Computed values

HSE06 gives Mg2ZnAs2 [P3m1, No. 156] a calculated least direct gap of 1.43 eV.

r²SCAN+U predicts that NdCu3Fe4O12 [Im-3, No. 204] (remark: 4f levels left out) has a calculated least direct gap of 1.00 eV.

PBE0 predicts that Ca5(BO3)3Br [C2221, No. 20] has a calculated least direct gap of 6.78 eV, a density of 3.23 g/cm³ and an energy above competing phases of 38 meV/atom.

Experimentally, CuTaO3 (R-3c) has a band gap of 2.23 eV (powder, diffuse reflectance). r²SCAN+U predicts that CuTaO3 [R-3c, No. 167] has a calculated least direct gap of 1.64 eV.

HSE06 gives bazirite (BaZrSi3O9) a calculated least direct gap of 6.58 eV and a calculated band gap with spin-orbit coupling of 6.52 eV.

HSE06 gives InGeO3 [P-31m, No. 162] a calculated least direct gap of 3.03 eV.

HSE06 gives BaGeN2 [Cmce, No. 64] a calculated least direct gap of 3.41 eV and a calculated band gap with spin-orbit coupling of 3.41 eV.

HSE06 predicts that MgB2O4 [C2/c, No. 15] has a calculated least direct gap of 9.12 eV.

When LiCrGeO4 (spinel, Fd-3m) is measured, the density is 4.72 g/cm³ (X-ray density). HSE06 gives spinel LiCrGeO4 [Imma, No. 74] a calculated least direct gap of 4.98 eV, a density of 4.71 g/cm³ and an energy above competing phases of -38 meV/atom.

HSE06 gives RbTlGeS3 [C2/m, No. 12] a calculated least direct gap of 2.96 eV.

r2SCAN gives NaVO2 [R-3m] a calculated least direct gap of 0.79 eV.

r²SCAN+U predicts that Ca3CoNb2O9 [P21/c, No. 14] has a calculated least direct gap of 2.98 eV.

r²SCAN+D4 predicts that C4H6O3N2 [P212121, No. 19] has a calculated least direct gap of 3.55 eV.

HSE06 gives Ge2As2Te5 [P-3m1, No. 164] a calculated least direct gap of 0.52 eV and a calculated band gap with spin-orbit coupling of 0.22 eV.

HSE06 gives In2GeI8 [C2/m, No. 12] a calculated least direct gap of 2.52 eV and a calculated band gap with spin-orbit coupling of 2.22 eV.

HSE06 gives ordered Sr0.5Ca0.5H2 [P21/m, No. 11] a calculated least direct gap of 4.80 eV.

HSE06 gives pyrite-type ZnSe2 a calculated least direct gap of 1.93 eV.

Measurements on BaSe (Fm-3m) find a smallest direct gap of 3.66 eV (NaCl type, single crystal, 2 K, direct gap at X point) and a band gap of 3.7 eV. HSE06 predicts that NaCl-type BaSe has a calculated least direct gap of 3.04 eV and a calculated band gap with spin-orbit coupling of 2.66 eV.

HSE06 gives CaY6Si2S14 [P3, No. 143] a calculated least direct gap of 3.21 eV.

Experiment gives CuGaS2 (I-42d) a band gap of 2.43 eV (chalcopyrite, direct). HSE06 predicts that chalcopyrite CuGaS2 [I-42d, No. 122] has a calculated least direct gap of 2.15 eV.

r²SCAN+rVV10 gives P2Te3 [C2/m, No. 12] a calculated least direct gap of 0.32 eV.

HSE06 predicts that Sr2GaTaO6 [I4/m, No. 87] has a calculated least direct gap of 5.69 eV.

As measured, SnO2 (P42/mnm) has a band gap of 3.64 eV. HSE06 predicts that cassiterite (SnO2) has a calculated least direct gap of 2.82 eV.

HSE06 predicts that Ca2Si5N8 [Cc] has a calculated least direct gap of 4.89 eV.

HSE06 gives Sn2O3 [R-3, No. 148] a calculated least direct gap of 3.50 eV and a calculated band gap with spin-orbit coupling of 3.20 eV.

HSE06 predicts that Ca3FeRhO6 [R-3c, No. 167] has a calculated least direct gap of 2.87 eV, a density of 4.79 g/cm³ and an energy above competing phases of 17 meV/atom.

Experimentally, Li2MgGeO4 (Pmn21) has a band gap of 5.47 eV (orthorhombic Pmn2_1, powder, 300 K, diffuse reflectance spectroscopy). HSE06 gives Li2MgGeO4 [Pmn21] a calculated least direct gap of 5.85 eV and a calculated band gap with spin-orbit coupling of 5.84 eV.

r²SCANh predicts that LiScO2 [I41/amd] has a calculated least direct gap of 5.51 eV, a density of 3.45 g/cm³ and an energy above competing phases of -68 meV/atom.

HSE06 predicts that MgHfO3 [R-3, No. 148] has a calculated least direct gap of 6.78 eV and a calculated band gap with spin-orbit coupling of 6.72 eV.

HSE06 predicts that pyrite-type MnS2 has a calculated least direct gap of 2.40 eV.

In experiments on ZnSb2O6 (P42/mnm), the band gap is 3.31 eV (single crystal, 295 K, UV-vis absorption edge). HSE06 gives trirutile ZnSb2O6 a calculated least direct gap of 2.77 eV.

HSE06 predicts that MgHgZn2S4 [I-42m, No. 121] has a calculated least direct gap of 2.69 eV and a calculated band gap with spin-orbit coupling of 2.67 eV.